First-principles data

crystal  symmetry  system  theory  result  experiment
Pt2S2SeTe  P3m1  P replacing S (site 2 of 2), 1 in 8  PBE+D3(BJ)  cell parameter a 3.751 Å; unit-cell edge length c 9.534 Å; average distance from the impurity site to the 3 nearest atoms 2.457 Å; atomic volume change ΔΩ/Ω_0 -0.608 %  -
half-Heusler ScAuSn  F-43m  -  r2SCAN  cell parameter a 6.465 Å  a = 6.422 Å (MgAgAs type, X-ray powder diffraction)
LiFe6Ge4  R-3m  -  PBEsol  cell parameter a 4.945 Å; unit-cell edge length c 19.06 Å; theoretical density 7.807 g/cc; mean NN distance 2.416 Å; smallest interatomic separation 2.404 Å  a = 5.052, c = 19.675 Å (powder X-ray diffraction); LiFe6Ge4 (monoclinic, C2/m): density 7.1 g/cm³ (directly measured, not X-ray density)
FeB-type TiSi  Pnma  -  LDA  cell parameter a 6.400 Å; length of lattice vector b 3.591 Å; unit-cell edge length c 4.925 Å; theoretical density 4.457 g/cc; mean NN distance 2.448 Å; smallest interatomic separation 2.374 Å  a = 6.55, b = 3.64, c = 4.99 Å (published cell of synthetic TiSi, on the paper's own axes), density 4.32 g/cm³ (X-ray)
MgIn2TiN4  P-6m2  Cd replacing In, 1 in 8  PBEsol  cell parameter a 3.524 Å; unit-cell edge length c 9.843 Å; average distance from the impurity site to the 4 nearest atoms 2.217 Å; atomic volume change ΔΩ/Ω_0 0.390 %  -
W2Mo2S5Se3  Cm  In replacing Mo (next to 5 S and 1 Se), 1 in 4  PBE+D3(BJ)  cell parameter a 25.13 Å; length of lattice vector b 3.285 Å; unit-cell edge length c 5.664 Å; average distance from the impurity site to the 6 nearest atoms 2.574 Å; atomic volume change ΔΩ/Ω_0 3.619 %  -
Al3P2As  P3m1  Te substituting for As, 1 in 4  PBE  cell parameter a 3.966 Å; unit-cell edge length c 9.706 Å; average distance from the impurity site to the 4 nearest atoms 2.698 Å; atomic volume change ΔΩ/Ω_0 1.446 %  -
orthorhombic WTe2  -  As replacing Te (site 3 of 4), 1 in 16  PBE+D3(BJ)  cell parameter a 3.478 Å; length of lattice vector b 6.279 Å; unit-cell edge length c 13.31 Å; average distance from the impurity site to the 3 nearest atoms 2.561 Å; atomic volume change ΔΩ/Ω_0 -2.370 %  -
ordered W0.5Mo0.5N  P3m1  Nb replacing W (site 2 of 2), 1 in 8  PBEsol  cell parameter a 5.684 Å; unit-cell edge length c 5.679 Å; average distance from the impurity site to the 6 nearest atoms 2.189 Å; atomic volume change ΔΩ/Ω_0 0.301 %  -
ordered Si0.5Ge0.25Sn0.25  P3m1  Bi replacing Sn (site 2 of 2), 1 in 8  PBE  cell parameter a 4.134 Å; unit-cell edge length c 13.60 Å; average distance from the impurity site to the 4 nearest atoms 2.764 Å; atomic volume change ΔΩ/Ω_0 1.026 %  -
tetragonal WSi2  I4/mmm  Mo replacing W, 1 in 9  PBEsol  cell parameter a 3.203 Å; unit-cell edge length c 7.818 Å; average distance from the impurity site to the 10 nearest atoms 2.608 Å; atomic volume change ΔΩ/Ω_0 -0.069 %  -
LiBO2  I-42d  -  PBE  cell parameter a 4.213 Å; unit-cell edge length c 6.611 Å; theoretical density 2.816 g/cc; mean NN distance 1.613 Å; smallest interatomic separation 1.495 Å  a = 4.196, c = 6.511 Å (X-ray diffraction); LiBO2 (phase not stated): density 2.18 g/cm³ (298 K, monoclinic)